Computed values

orthorhombic TaO2 (space group Pbca, no. 61) | DFT (r2SCAN) | shortest Ta–O distance 1.96 Å
orthorhombic BaCu(SeO3)2 (space group Pmn21, no. 31) | r²SCAN and HSE06 | frequency of the most intense IR-active phonon 707 cm-1 | IR intensity of the most intense mode 628 km/mol | total IR intensity 4351 km/mol | highest polar LO phonon frequency 849 cm-1
orthorhombic Sr2SnS4 (space group Ama2, no. 40) | r²SCAN+rVV10 | cell volume per atom 26.7 Å³/atom; vs experiment: volume = 26.61 Å³/atom (diffraction)
tetragonal ordered Cd0.75Zn0.25Te (space group I-42m, no. 121) | r²SCAN and r²SCAN+rVV10 (remark: signs depend on the cell's orientation) | r41 (electronic contribution) 4.51 pm/V | r63 (electronic contribution) 4.48 pm/V